Calculated properties

According to AK13, rhombohedral Al7PBi2Sb4 (R3m, rhombohedral) has an electron effective mass of 0.24 mₑ.

At the PBEsol level, tetragonal ordered SrAu5Al0.5Ga0.5 (P-4m2, tetragonal) (under uniaxial strain of -1% in the [001] direction) shows a DOS within ~0.4 eV of EF of 0.344 states/eV per atom and an applied uniaxial stress (σ > 0 for tension) of -1.582 GPa.

At the SevenNet-0 (machine-learned potential) level, La4PdO7 (C2/m) shows a volume per atom of 16 A^3/atom. In the lab, La4PdO7 (C2/m) shows a volume of 15.51 Å³/atom (diffraction).

At the LDA level, RuSe4 (C2/m) (-1.5% biaxial strain in the (001) plane) shows a DOS within ~0.2 eV of EF of 0.334 states/eV per atom.

According to PET-MAD-S 1.6 (machine-learned potential), tetragonal AgAl6Sn (P4/mmm, tetragonal) has a C44 of 22.16 GPa, a polycrystalline Poisson's ratio ν (Hill average) of 0.373, a longitudinal wave speed cL in a polycrystal of 4.914 km/s, a transverse sound velocity vt of the polycrystalline aggregate of 2.210 km/s and an elastic-constant Debye temperature TD of 287.0 K.

At the r²SCAN+D3(BJ) level, monoclinic Br (C2/m, monoclinic) (external pressure of 2 GPa) shows a maximum first-shell bond length around bromine of 2.319 Å and a relative volume change of -12.83 %.

At the r2SCAN level, cubic WCu7 (Fm-3m, cubic) (same cell size and shape as WRh7) (remark: doubtful) shows a DOS within ~0.2 eV of EF of 0.385 states/eV per atom and a maximum site-projected spin moment of 1.717 Bohr magnetons.

At the r²SCAN+rVV10 level, rutile SnO2 (P42/mnm) (-1.5% biaxial strain in the (100) plane) shows a volume per atom of 12 A^3/atom. When unstrained SnO2 (P42/mnm) is measured, the volume is 11.97 Å³/atom (diffraction).

According to optB88-vdW, tetragonal La2Ru3CoZn4 (P-4m2, tetragonal) (remark: doubtful: it includes the strain energy of another functional's geometry) has an E_form of -0.1 eV/atom.

According to rev-vdW-DF2, triclinic ordered MoOI0.5Cl3.5 (P1, triclinic) (+1.5% (100) biaxial strain, out-of-plane dimension fixed) (remark: doubtful) has a hole conductivity effective mass (directional harmonic mean) of 2.704 mₑ.

At the HSE06 level, tetragonal ordered In0.2Al0.8P0.2Sb0.8 (I-4, tetragonal) (external pressure of 1 GPa) shows a volume per atom of 28 A^3/atom.

At the r2SCAN level, orthorhombic ordered ScSe0.2S0.8 (Immm, orthorhombic) (under uniaxial strain of -1.5% in the [100] direction) shows a lattice constant a of 3.663 Å, a unit-cell parameter b of 5.272 Å, a c-axis length of 18.75 Å, a density of 3.962 g/cm³, an average nearest-neighbour interatomic distance of 2.591 Å and a shortest S–neighbor distance in the first coordination shell of 2.561 Å.

According to PBEsol+DMFT, hexagonal Fe3ZnGe2 (P6/mmm, hexagonal) has a largest local d moment surviving at long times in the paramagnet of 1.264 Bohr magnetons, a largest unscreened (instantaneous) d-shell local moment of 2.021 Bohr magnetons and a quasiparticle mass renormalization of 3.267.

At the rVV10 level, monoclinic C26H28N4O2 (P21/c, monoclinic) shows a volume per atom of 9 A^3/atom. As measured, it has a volume of 9.32 Å³/atom (243 K, diffraction).

At the HSE06 level, CaAg2GeS4 (I-42m) shows an E_form of -0.8 eV/atom.

At the r²SCAN+D3(BJ) level, monoclinic C4H7BrClNS2 (Cc, monoclinic) shows a volume per atom of 13 A^3/atom.

According to rev-vdW-DF2, monoclinic In2TiSe3 (P21/m, monoclinic) (same cell size and shape as In2HfSe3) has an average nearest-neighbour interatomic distance of 2.707 Å and a mean distance d_avg of the 6 nearest atoms from the Ti site of 2.623 Å.

At the TM level, trigonal Pt2Al3 (P-3m1, trigonal) ([0001], [1-100] shear strain component = +1.5%) shows a DOS within ~0.2 eV of EF of 0.174 states/eV per atom, a strain energy per atom of 0.910 meV/atom and a σ_shear of 1.230 GPa.

According to r2SCAN, orthorhombic Ba3BiAs4 (Immm, orthorhombic) has a volume per atom of 34 A^3/atom.

According to PBEsol, monoclinic LaAlSe2 (Cm, monoclinic) (external pressure of 6 GPa) has a median optical transition energy of 2.166 eV.

At the PBEsol level, tetragonal VIrGe (P-42m, tetragonal) shows an E_form of -0.3 eV/atom.

According to HSE06+D3(BJ), monoclinic C28H22O2S4 (P21/c, monoclinic) (external pressure of 1 GPa) (remark: doubtful: the cell isn't fully relaxed) has a computed energy band gap of 1.7 eV.

According to HSE06, tetragonal ordered Cs0.5Rb1.5PdH4 (P-4, tetragonal) (external pressure of 2 GPa) (remark: doubtful) has a hole conductivity effective mass (directional harmonic mean) of 8.622 mₑ.

According to r²SCAN+rVV10, rhombohedral ScInTe2 (R-3m, rhombohedral) has a DOS within ~0.2 eV of EF of 0.216 states/eV per atom and an average band velocity magnitude at EF of 2.677 10⁵ m/s.